rSCAN gives Al2PAs (space group R3m) (+1% (0001) biaxial strain, out-of-plane dimension fixed) a calculated band-gap energy of 1.77 eV. As measured, CaS (Fm-3m) has a band gap of 4.41 eV. PBEsol gives rock-salt calcium sulphide a calculated band-gap energy of 2.24 eV. Experimentally, SrHfO3 (Pm-3m) has a band gap of 6.1 eV (cubic perovskite). PBEsol predicts that cubic strontium hafnate has a calculated band-gap energy of 3.76 eV. PBE predicts that Li4TeSeO8 (space group Amm2) (+3% biaxial strain in the (001) plane) has a calculated band-gap energy of 2.75 eV. HSE06 predicts that InScAl2N4 (space group P-42m) has a calculated band-gap energy of 3.42 eV. In the lab, WSSe (P3m1) shows an optical gap of 1.84 eV (film, 1 layer, photoluminescence band centre). B3LYP gives WSSe (space group P-3m1) (+1.5% [11-20] uniaxial strain, lateral dimensions fixed) a calculated band-gap energy of 1.71 eV. r2SCAN predicts that HgZnS2 (space group P3m1) (-1.2% equibiaxial strain in (0001)) has a calculated band-gap energy of 0.90 eV. optB88-vdW predicts that NbMo3C2N2 (space group Pm) (-2.4% (010) biaxial strain, out-of-plane dimension fixed) has a calculated band-gap energy of 0.00 eV. Measurements on CdO (phase not stated) find a band gap of 0.84 eV (100 K, indirect, thermoreflectance). HSE06 predicts that zinc-blende cadmium(II) oxide has a calculated band-gap energy of 1.00 eV. Experimentally, NaBiS2 (alloy, Fm-3m) has a band gap of 1.4 eV (nanostructure, optical absorption). PBE gives sodium bismuth sulfide (NaBiS2) (space group Fdd2) a calculated band-gap energy of 1.22 eV. GW (G0W0@PBE) predicts that Li3As (space group Fm-3m) has a calculated band-gap energy of 1.86 eV. r2SCAN gives YSc4InN6 (space group Cm) (-3% strain applied along the [010] axis) a calculated band-gap energy of 0.89 eV. HSE06 gives Zr3Si5C8 (space group P3m1) (+2% [0001] uniaxial strain, lateral dimensions fixed) a calculated band-gap energy of 1.47 eV. LDA gives Pb3SeO6 (space group Cmcm) (on the lattice of Pb3SO6) a calculated band-gap energy of 1.73 eV. HSE06@PBE predicts that In3GaO6 (space group R3) (+2.4% strain applied along the [0001] axis) has a calculated band-gap energy of 2.60 eV. LDA gives TiSi3O8 (space group C2) a calculated band-gap energy of 4.58 eV. Measurements on Ta2O5 (Amm2) find a band gap of 4.0 eV (powder, diffuse reflectance). PBEsol gives tantalum(V) oxide (Ta2O5) (space group Pmm2) a calculated band-gap energy of 2.03 eV. PBEsol gives W2Mo5N7 (space group P-6m2) (+3% (0001) biaxial strain, out-of-plane dimension fixed) a calculated band-gap energy of 0.00 eV. When Si (Fd-3m) is measured, the band gap is 1.12 eV (diamond cubic, 300 K, absorptance spectroscopy with Tauc analysis). PBEsol0 predicts that silicon (Si) has a calculated band-gap energy of 1.90 eV. HSE06@PBE predicts that Zn6STe5 (space group Cm) has a calculated band-gap energy of 1.57 eV. HSE06 predicts that ScZnAlO4 (space group R3m) (-3.6% biaxial strain in the (0001) plane) has a calculated band-gap energy of 5.08 eV. Experimentally, Mg0.5Zn0.5O (alloy) has a band gap of 4.5 eV (film, metastable solid solution). revTPSS gives MgZnO2 (space group Pmn21) (+0.5% equibiaxial strain in (001)) a calculated band-gap energy of 1.76 eV. LDA gives Y2InGaO6 (space group P-6m2) (P = 3 GPa) a calculated band-gap energy of 2.42 eV. In experiments on unstrained Sb2SeTe2 (R-3m), the band gap is 0.34 eV (296 K, optical transmission). HSE03 predicts that Sb2SeTe2 (space group C2/m) (+1.5% biaxial strain in the (001) plane, other dimensions held) has a calculated band-gap energy of 0.29 eV.